Calculated properties

DFT (r2SCAN) predicts that ThN2 (C2/m) has a volume of 16 Å³/atom.
DFT (r2SCAN) gives orthorhombic MgPdAu₆ (Fmmm) a volume of 17 Å³/atom.
r2SCAN+rVV10 gives monoclinic As₂P₂S₇ (P2₁/c) a volume of 25 Å³/atom. Experimentally, it has a volume of 25.00 Å³/atom (diffraction).
r2SCAN+rVV10 predicts that (H3O)8NiSn3Cl24·32H2O (P-1) has a volume of 11 Å³/atom.